Computed values

R8 Si (R-3), -1% uniaxial strain along [0001]
functional: PET-OMAD-S (machine-learned potential)
volume: 17.5 Å³ per atom
observed: unstrained Si (Fd-3m): volume 20.02 Å³/atom (298 K, diffraction)

NaAuO (Cmme)
functional: DFT-PBEsol
volume: 18.5 Å³ per atom

Mo6LaSe8 (R-3)
functional: DFT-PBE
volume: 21.3 Å³ per atom

Fe (I4/mmm), -0.5% biaxial strain in the (001) plane
functional: DFT-PBE
volume: 10.9 Å³ per atom
observed: unstrained Fe (Im-3m): volume 11.78 Å³/atom (diffraction)

Al1 Bi2 Fe1 O6 (R3)
functional: DFT-PBEsol
remark: not the ground state
volume: 11.8 Å³ per atom

Al5InSb6 (P31m), +1% biaxial strain in the (0001) plane
functional: PET-OMat-S (machine-learned potential)
volume: 31.7 Å³ per atom

Hg1 Te4 Zn3 (Amm2), under uniaxial strain of -2% in the [010] direction
functional: DFT (LDA)
volume: 28.7 Å³ per atom

In4GaP5 (Cm), +1.5% biaxial strain in the (010) plane
functional: PET-OMat-S+D3(BJ) (machine-learned potential)
volume: 24.9 Å³ per atom

Na3 S3 Sb1 (R3c)
functional: PET-OMat-S+D3(BJ) (machine-learned potential)
volume: 21.7 Å³ per atom

Al1 Gd2 Mn1 O6 (R-3), at p = 8 GPa
functional: DFT-PBE
volume: 10.7 Å³ per atom

Ga1 Si2 V1 (R3m)
functional: rev-vdW-DF2
volume: 14.8 Å³ per atom

S1 Se2 Te2 Zn5 (R3m), under uniaxial strain of -1.2% in the [11-20] direction
functional: DFT-PBE
volume: 25.1 Å³ per atom

Bi1 Ge1 Sb1 Te4 (I-4m2)
functional: PET-OMAD-S (machine-learned potential)
volume: 31.3 Å³ per atom

Ca2 N1 (R-3m)
functional: DFT-PBE
volume: 24.1 Å³ per atom
observed: volume 24.02 Å³/atom (298 K, diffraction)

Cu2 Ni1 Se3 (P-6m2), at p = 6 GPa
functional: DFT-PBE
volume: 18.6 Å³ per atom

wurtzite CdO
functional: rev-vdW-DF2
volume: 16.7 Å³ per atom
observed: CdO (Fm-3m): volume 12.94 Å³/atom (diffraction)